Crystal	Symmetry	Case	Method	Theoretical minimum direct band gap [eV]	expt.
natrotantite (Ta$_4$Na$_2$O$_{11}$)	-	on the r2SCAN structure	DD-RSH-CAM with spin-orbit coupling	6.28	smallest direct gap 4.5 eV (powder, UV-vis diffuse reflectance)
LaOBr (lanthanum oxybromide)	P4/nmm, #129	on the r2SCAN structure	DD-r²SCANH with spin-orbit coupling	6.07	band gap 5.35 eV (powder, diffuse reflectance)
KZn4(BO3)3	P2/c	on the r2SCAN structure	G0W0@HSE06	6.48	-
V$_2$ZnBa$_2$O$_8$	P2$_1$/c, #14	on the r2SCAN structure	HISS	5.91	-